First-principles data

Compound	Symmetry	Functional	Volume per atom [A^3/atom]	measured
strontium nitride chloride	#166	DFT (r2SCAN)	23	volume = 22.81 Å³/atom (diffraction)